Computed values

We ran GGA-PBEsol on TiWVC3 (P3m1) and found that its formation energy per atom is -0.49 eV per atom.
We ran r²SCAN on monoclinic Al4TiO8 (No. 12) and found that its formation energy per atom is -3.29 eV per atom.
When monoclinic LiCu3O2 (No. 3) is calculated with PBEsol+D3 (remark: doubtful: it includes the strain energy of another functional's geometry), the formation energy per atom is -0.67 eV per atom.
We ran GGA-PBEsol on MgHg5S2Te4 (P3m1) and found that its formation energy per atom is -0.24 eV per atom.
When YHfRuIr (I4/mmm) is calculated with HSE, the formation energy per atom is -0.93 eV per atom.
When rhombohedral YZr3Co6Al2 (No. 160) is calculated with r²SCAN, the formation energy per atom is -0.26 eV per atom.
We ran PET-OMat-S (machine-learned potential) on tetragonal ordered Fe3Sn0.5Si0.5 (No. 123) and found that its formation energy per atom is -0.09 eV per atom.
When tetragonal MgCdGe2P4 (No. 82) is calculated with optPBE-vdW, the formation energy per atom is -0.24 eV per atom.
We ran HSE on tetragonal calcium selenate (No. 82) and found that its formation energy per atom is -1.64 eV per atom. Measurements on CaSeO4 (phase not stated) find a formation enthalpy of -1112.1 kJ/mol (powder, 298 K, solution calorimetry).
We ran LDA on LiTiPtTl (F-43m) and found that its formation energy per atom is -0.52 eV per atom.
We ran r²SCAN on monoclinic TaMnCrS6 (No. 8) (remark: doubtful: it includes the strain energy of another functional's geometry) and found that its formation energy per atom is -1.00 eV per atom.
When rhombohedral ordered Cd0.4Zn0.6O (No. 160) is calculated with MS-B86bl (remark: doubtful: it includes the strain energy of another functional's geometry), the formation energy per atom is -1.05 eV per atom.
When rhombohedral MgCd3SeS3 (No. 160) is calculated with r²SCAN, the formation energy per atom is -1.01 eV per atom.
When orthorhombic AgNbWAl9 (No. 42) is calculated with HSE, the formation energy per atom is -0.16 eV per atom.
We ran HSE on orthorhombic K2AgAs (No. 63) and found that its formation energy per atom is -0.45 eV per atom.
When monoclinic lead(II) metavanadate (No. 12) is calculated with vdW-DF2, the formation energy per atom is -2.46 eV per atom. In experiments on PbV2O6 (Pnma), the formation enthalpy is -1842 kJ/mol (room-temperature solution calorimetry).